- rhombohedral intermetallic Au5Sn (No. 155): r2SCAN meta-GGA shear modulus 14 GPa, Young's modulus 42 GPa [expt.: Young's modulus = 76 GPa (nanoindentation)]
- orthorhombic intermetallic WCo2 (No. 63), spin-restricted: r2SCAN meta-GGA formation energy 0.23 eV per atom
- orthorhombic Ba2 Ge3 N4 Sr4 (No. 68), temperature: 300, bands: hse06, doping: 20: Boltzmann transport in two models of scattering (r2SCAN's bands fitted to HSE06's, with spin-orbit coupling) two-signed Seebeck coefficient at 300 K 185 μV/K
- monoclinic GaVO4 (gallium vanadium oxide) (No. 14): r2SCAN meta-GGA static dielectric constant 7.7
- LaY3O6 (Ia-3), temperature: 300: Boltzmann equation in PET-MAD, on a structure that the potential relaxed and DFT didn't mean lattice thermal conductivity at 300 K by the Boltzmann equation in a learned potential 6.81 W/(m K), lattice thermal conductivity in its best direction at 300 K by the Boltzmann equation in a learned potential 6.81 W/(m K), lattice thermal conductivity in its worst direction at 300 K by the Boltzmann equation in a learned potential 6.81 W/(m K), ratio of the best direction's lattice thermal conductivity to the worst's at 300 K by the Boltzmann equation in a learned potential 1.00, mean lattice thermal conductivity with one isotope of each element at 300 K by the Boltzmann equation in a learned potential 6.81 W/(m K), mean width of the phonons, as a share of their frequency, at 300 K by the Boltzmann equation in a learned potential 1.78 %
- tetragonal PdBi2: r2SCAN meta-GGA logarithmic mean energy of the phonons that couple in r2SCAN 4.6 meV, London penetration depth without defects in r2SCAN 47 nm, coherence length without defects in r2SCAN 110 nm, spread of the superconducting gap over the Fermi surface in r2SCAN 43 %, product of λ and the phonons' mean square energy in r2SCAN 51 meV²
- monoclinic Na4MgAlAs3 (sodium magnesium aluminum arsenide) (No. 14): r2SCAN meta-GGA density 3.13 g/cm³, energy above competing phases 0 meV/atom, cohesive energy 2.73 eV/atom
- Cu2O(SeO3) (C2/m): r2SCAN+U formation energy -0.80 eV per atom